CsMnInCl6(11-20) surface (space group P312), 9.8 Å thin film by r2SCAN → largest spin moment on one atom 4.562 μB
BaOsF6 (space group R-3), (11-20) surface, 7.5 Å film by r²SCAN+D3(BJ)-ATM → largest spin moment on one atom 1.149 μB
PuOF(100) surface (space group P4/nmm), 7.8 Å thin film by PBEsol → largest spin moment on one atom 4.205 μB
fergusonite-type YVO4, Na_Y defect, sublattice concentration 1/4 by r2SCAN → largest spin moment on one atom 0.042 μB
GdCuO3(100) surface (space group Pnma), 9.4 Å thin film by HISS → largest spin moment on one atom 6.939 μB
β-Lu2Si2O7, Cr_Si defect, sublattice concentration 1/6 by HSE06 (remark: doubtful: two programs disagree under PBEsol) → largest spin moment on one atom 1.637 μB
cotunnite-type MnF2 (space group Pnma) by HSE06 (remark: not the ground state) → largest spin moment on one atom 4.478 μB; vs experiment: MnF2 (rutile, P42/mnm): ordered moment = 5.04 μB (single crystal, for Mn, high-energy nonresonant magnetic x-ray diffraction)
CuMnBr6 (space group C2/m) by rVV10 → largest spin moment on one atom 2.911 μB
In2MnNiO6(010) surface (space group P21/c), 8.0 Å thin film by HSE06 → largest spin moment on one atom 2.820 μB
CaMnIn4Se8 (space group R3m) by HSE03 → largest spin moment on one atom 4.497 μB
Pt3Ni5 (space group Cmmm) by HSE06 → largest spin moment on one atom 1.340 μB
KMnF3(001) surface (space group P21/m), 8.8 Å thin film by r2SCAN (remark: not the ground state) → largest spin moment on one atom 4.624 μB
TlMnCl3 (space group Pnma), (010) surface, 3.8 Å film by HSE06 → largest spin moment on one atom 4.480 μB
MnO2 (space group Fd-3m) by r2SCAN (remark: not the ground state) → largest spin moment on one atom 2.711 μB; vs experiment: MnO2 (P42/mnm): ordered moment = 2.34 μB (for Mn)
MnSnSe4 (space group C2/m), sheet, 1 layer by HSE06 → largest spin moment on one atom 3.749 μB
MnFe5Ni4(110) surface (space group P4mm), 6.9 Å thin film by HSE06 → largest spin moment on one atom 4.287 μB